{"compound": "Ba2LaTaO6", "space_group": "R-3, rhombohedral", "method": "GW (G0W0@PBE)", "computed minimum direct band gap [eV]": 5.083}
{"compound": "rock-salt PbTe", "space_group": "Fm-3m, cubic", "system": "under uniaxial strain of +1% in the [001] direction", "measured": "unstrained PbTe (rocksalt, Fm-3m): smallest direct gap = 0.32 eV (300 K, direct)", "method": "GW (G0W0@PBE)", "computed minimum direct band gap [eV]": 1.163}
{"compound": "Hf3GeO8", "space_group": "P-43m, cubic", "system": "(111)-plane biaxial strain: +1%", "method": "HSE06@PBE", "computed minimum direct band gap [eV]": 6.185}
{"compound": "MgZnO2", "space_group": "Pmc21", "system": "+1.6% uniaxial strain along [100]", "measured": "MgZnO2 (alloy, P63mc): band gap = 4.5 eV (film)", "method": "DFT-PBEsol", "computed minimum direct band gap [eV]": 2.004}